Computed values

With HSE06 hybrid DFT, we obtain for the silver manganese oxide AgMnO₂ (space group C2/m) (remark: not the ground state) a theoretical VBM–CBM gap of 1.90 eV. In the lab, AgMnO2 (C2/m) shows a band gap of 1.43 eV (powder, indirect optical transition).

With N12, we obtain for Ag₂CoO₄Si (space group I-42m) an enthalpy of formation of -1.18 eV/atom.

Calculations on the magnesium zinc oxide MgZnO₂ (space group R-3m) (ε_[0001] = +1.6%, uniaxial) with rigid-ion Morse (force field) yield a mean atomic volume of 9.4 Å3/atom.

With DFT-LDA, we obtain for Sc2Si3 (space group Imm2) (on the lattice of Y2Si3) a density of electronic states g(E) within roughly 0.2 eV on either side of the Fermi level of 0.430 states/eV per atom.

Calculations on the Mn-Fe-Ni compound Mn₃FeNi₂ (space group P4/mmm) (-3% (110) biaxial strain) with PBEsol+SOC (remark: doubtful: the cells may be in different spin or electronic states, so their differences needn't come from the stated change) yield a net magnetization of 1.97 μB per atom.

Calculations on Al₆As₄GaSb₃ (space group C2/m) with HSE06 hybrid DFT yield a density of electronic states g(E) within roughly 0.4 eV on either side of the Fermi level of 0.281 states/eV per atom.

Calculations on RbNaAg2Se2 (space group P-3m1) with DFT (PBEsol) yield an elastic stiffness coefficient c44 of 14.16 GPa, a VRH Poisson's ratio of 0.295, a longitudinal wave velocity of the polycrystalline aggregate of 3.197 km s⁻¹, a polycrystalline transverse sound velocity of 1.723 km s⁻¹ and a θD from elastic constants of 196.0 K.

Calculations on the vanadium telluride V₃Te₂ (space group I4/mmm) with DFT-LDA (remark: without LO-TO splitting) yield a highest phonon wavenumber at q = 0 (without LO–TO splitting) of 341 cm-1.

With rev-vdW-DF2, we obtain for Ag3CuNi2Sn2 (space group Amm2) (remark: doubtful: it includes the strain energy of another functional's geometry) an enthalpy of formation of 0.04 eV/atom.

With DFT (PBEsol), we obtain for the cesium potassium gold chloride CsK₃AuCl₃ (space group Pm-3m) a me* of 0.60 m_0.

Calculations on the Ir-Ag compound IrAg₇ (space group Fm-3m) with BEEF-vdW yield a min. optical phonon freq. at Γ (imag. as negative) of 70.47 cm-1.

With DFT (PBEsol), we obtain for the Rh-Sn compound RhSn₂ (space group I4/mcm) (remark: doubtful) a density of electronic states g(E) within roughly 0.4 eV on either side of the Fermi level of 0.402 states/eV per atom.

With HSE06 hybrid DFT, we obtain for the niobium vanadium oxide NbVO₅ (space group Ama2) a polycrystalline transverse sound velocity of 1.960 km s⁻¹ and a θD from elastic constants of 243.8 K.

Calculations on the thallium potassium fluoride TlKF₂ (space group R-3m) with HSE06 hybrid DFT yield a theoretical minimum vertical band gap of 4.761 eV.

With SCAN+rVV10, we obtain for TaRuBi (space group F-43m) a directionally averaged hole effective mass (harmonic mean) of 0.613 m_0.

With DFT (PBEsol), we obtain for the Ta-Mo-Ru-Ag compound TaMoRu₃Ag₃ (space group P-6m2) (in the TaMoRu₃Pt₃ lattice) a phonon-limited basal-plane resistivity at 300 K of 69.92 μΩ-cm, a phonon-limited electrical resistivity ρc at 300 K of 71.12 μΩ-cm, an e-ph coupling constant of 0.970 and a conduction-electron mean free path at 300 K of 2.522 nm.